Simulation summary

| Formula | Symmetry | Case | Method | Remark | Volume [Å³/atom] | observed |
|---|---|---|---|---|---|---|
| WH | P63/mmc, hexagonal | -3% biaxial strain in the (0001) plane | HISS+SOC | - | 8.3 | - |
| Ti2IrSi5 | C222 | - | DFT (r2SCAN) | - | 13.6 | - |
| In2GaAl2N5 | I-4m2, tetragonal | - | PET-OMAD-S+D3(BJ) (machine-learned potential) | - | 12.3 | - |
| BaSO3 | P21/m | - | PBEsol+D3(BJ) | - | 15.4 | - |
| ZnCN2 | R-3m, rhombohedral | -2.4% biaxial strain in the (11-20) plane | mBEEF | - | 10.7 | unstrained ZnCN2 (I-42d): volume = 13.16 Å³/atom (293 K, diffraction) |
| ScInN2 | R-3m, rhombohedral | at 9 GPa | DFT (r2SCAN) | - | 11.6 | - |
| Ta2Nb2GeSi | P4mm, tetragonal | - | hybrid DFT (HSE06) | - | 16.6 | - |
| NaLiAl2O4 | R-3m | 1 + 1 superlattice | PET-MAD-S 1.6 (machine-learned potential) | - | 8.6 | - |
| SbSO3F | P21/m, monoclinic | - | DFT-PBEsol | doubtful | 17.0 | - |
| TiNi6Si4 | P-6m2, hexagonal | - | PET-OMat-S (machine-learned potential) | - | 12.0 | - |
| CaSrSb2As2 | Pm, monoclinic | - | DFT (r2SCAN) | - | 27.8 | - |
| Cs3NaMoWO8 | P3m1, trigonal | -1% biaxial strain in the (0001) plane | DFT (r2SCAN) | - | 20.2 | - |
| TaIr | Pnma, orthorhombic | - | rSCAN | doubtful: it relaxed to a cell whose proportions differ from the given one's by over 8% | 16.7 | TaIr (Pmma): volume = 15.47 Å³/atom (diffraction) |
| Mg4CuAl | I422 | - | N12 | - | 19.1 | - |
| InGa2AlSb4 | Amm2, orthorhombic | -2% biaxial strain in the (100) plane | DFT-PBEsol | - | 29.4 | - |
| Co2CrTe4 | P-42m | - | rVV10 | not the ground state | 26.1 | - |
| HfTa3Ga2N2 | P3m1, trigonal | - | DFT-PBEsol | - | 13.9 | - |
| KNaLiAlH6 | F-43m, cubic | - | DFT (r2SCAN) | - | 10.8 | - |
| Ba2CdWO6 | I4/m, tetragonal | at 6 GPa | DFT (LDA) | - | 13.5 | - |
| MgCd2BeS4 | Pm, monoclinic | - | DFT-PBEsol | - | 21.2 | - |
| RhNiMg2 | P4/mmm, tetragonal | - | DFT-PBEsol | - | 14.1 | - |
| ZrS2 | P63mc | +2% uniaxial strain along [11-20] | HSE06+D3 | - | 23.7 | - |
| Hg3SSe2 | Cmc21, orthorhombic | - | DFT-PBEsol | - | 27.6 | - |
| TaCu3 | Pm-3m, cubic | - | DFT-PBEsol | - | 13.3 | - |